PET-OMAD-S (machine-learned potential) run on Ga7P3As3Sb (Imm2) finished: lowest optical phonon at the zone centre (negative if imaginary) = 43.84 cm⁻¹
r²SCAN run on CrRhNi2 (F222), biaxial ε∥ = -2.4%, (001) plane finished: volume = 11.6 Å³/atom
r²SCAN+D3(BJ) run on alpha-N (Pa-3), starting from the Pa-3 structure finished: energy relative to the R-3c structure = -1.72 meV/atom
r²SCAN+D3(BJ) run on Cl (Cmce), at 3 GPa (remark: doubtful) finished: hole mass (harmonic mean over directions) = 3.070 m_e
HSE run on Pb2GaO3Br (P4/nmm), at p = 9 GPa finished: computed band gap = 2.52 eV
GGA-PBEsol run on MoRu8 (I4/mmm) finished: elastic constant C33 = 489.4 GPa, elastic constant C44 = 244.8 GPa, Poisson's ratio (Hill average) = 0.270, longitudinal speed of sound in a polycrystal = 6.842 km/s, transverse speed of sound in a polycrystal = 3.839 km/s, elastic Debye temperature = 532.9 K
MACE-MPA-0 (machine-learned potential) run on Cd6S2Se3Te (Cm) finished: bulk modulus = 41 GPa
HSE run on Li2TeS4 (I-42m) finished: computed band gap = 2.73 eV
GGA-PBEsol run on CdHg3BeSe5 (Imm2) finished: formation energy = -0.34 eV/atom
MACE-MPA-0 (machine-learned potential) run on MnAu4In3 (I4/mmm) finished: volume = 19.7 Å³/atom
GGA-PBEsol run on γ-Li3PO4, biaxial ε∥ = +3%, (010) plane finished: computed smallest direct gap = 5.582 eV; vs observed: unstrained Li3PO4 (γ, Pnma): band gap = 8.0 eV (single crystal)
r²SCAN run on BaCu3O4 (Pm-3n) finished: reflectance at 589 nm = 25.20 %, refractive index at 589 nm = 1.919, extinction coefficient at 589 nm = 1.320, refractive index at 193 nm = 1.438, extinction coefficient at 193 nm = 0.939
GGA-PBEsol run on Mn2Fe5Pd3 (P2/m) (remark: doubtful) finished: mean distance from the Pd site to its 12 nearest neighbours = 2.613 Å
MS-PBEl run on SrCaSc4O8 (Amm2) (remark: doubtful) finished: hole mass (harmonic mean over directions) = 1.419 m_e
GGA-PBEsol run on BaCaCdSb2 (Cmc21), under uniaxial strain of +1% in the [100] direction finished: energy relative to the unstrained cell = 0.629 meV/atom, uniaxial stress, positive in tension = 0.643 GPa
GGA-PBEsol run on AlNiO3 (R3c), keeping the TiNiO3 lattice finished: computed band gap = 0.00 eV
SevenNet-0 (machine-learned potential) run on Li3BiO4 (I4/mmm) finished: formation energy = -1.55 eV/atom
vdW-DF3-opt2 run on ZnAg (Fd-3m) finished: volume = 15.8 Å³/atom; vs observed: ZnAg (Pm-3m): volume = 15.72 Å³/atom (diffraction)
r²SCAN run on A15 Nb3Ge (Pm-3n), biaxial ε∥ = -1.5%, (111) plane finished: lattice constant a = 5.125 Å, density = 8.673 g/cm³, mean distance to the nearest neighbour = 2.638 Å; vs observed: unstrained Nb3Ge (cubic, Pm-3n): a = 5.168 Å (X-ray diffraction); unstrained Nb3Ge (β-W type, Pm-3n): density = 8.47 g/cm³ (X-ray density)
HSE03 run on AgInTeSe (Pc), P1 ordering, 50% unlike pairs (remark: doubtful: it includes the strain energy of another functional's geometry) finished: energy relative to the I212121 order = 4.417 meV/atom
r²SCAN+D3(BJ) run on SnH3Cl (Cmc21) finished: volume = 17.9 Å³/atom
HSE06+D3 run on C3H12GaN (R3m), at 2 GPa finished: volume = 8.1 Å³/atom; vs observed: C3H12GaN (R3m) at ambient pressure: volume = 9.78 Å³/atom (150 K, diffraction)
vdW-DF run on BaNi4O7 (P63/m) (remark: doubtful: it includes the strain energy of another functional's geometry) finished: formation energy = -1.33 eV/atom
rev-vdW-DF2 run on SiSb2Te4 (R3m), R3m ordering, 30% unlike pairs finished: volume = 30.3 Å³/atom
PET-OMat-S (machine-learned potential) run on SrAg3Ga2 (P6/mmm) finished: volume = 21.4 Å³/atom
MACE-MPA-0 (machine-learned potential) run on Nb2CrAg (P4/mmm) (remark: doubtful: the cell is unstable against strain in DFT) finished: shear modulus (Hill average) = 27.44 GPa, Young's modulus (Hill average) = 76.76 GPa, elastic constant C11 = 199.6 GPa, elastic constant C12 = 78.04 GPa, elastic constant C13 = 102.5 GPa, elastic constant C33 = 169.0 GPa
PBEsol+DMFT run on Nb2Mn (I4/mmm) finished: largest lasting moment of a d shell in the paramagnet = 0.163 μB, largest instantaneous moment of a d shell = 1.906 μB, mass enhancement of the quasiparticles = 1.216
GGA-PBEsol run on FeIr7 (Fm-3m) (remark: not the ground state) finished: net magnetic moment = 0.41 μB/atom
r²SCAN+rVV10 run on Pt3TiTeSe7 (P3m1), at 1 GPa finished: lattice constant a = 3.729 Å, lattice constant c = 21.63 Å, density = 8.373 g/cm³, mean distance to the nearest neighbour = 2.546 Å, mean distance from the Ti site to its 6 nearest neighbours = 2.593 Å
MGGAC run on WPd2NiGe2 (P-4m2), at p = 12 GPa finished: density of states within about 0.2 eV of the Fermi level = 0.938 states/eV per atom
rSCAN run on Ba2BiSb3O8 (Cm) finished: mean electron effective mass = 2.43 m_e
WC run on zinc-blende SiSn (remark: doubtful: it includes the strain energy of another functional's geometry) finished: energy relative to the P3m1 structure = -7.99 meV/atom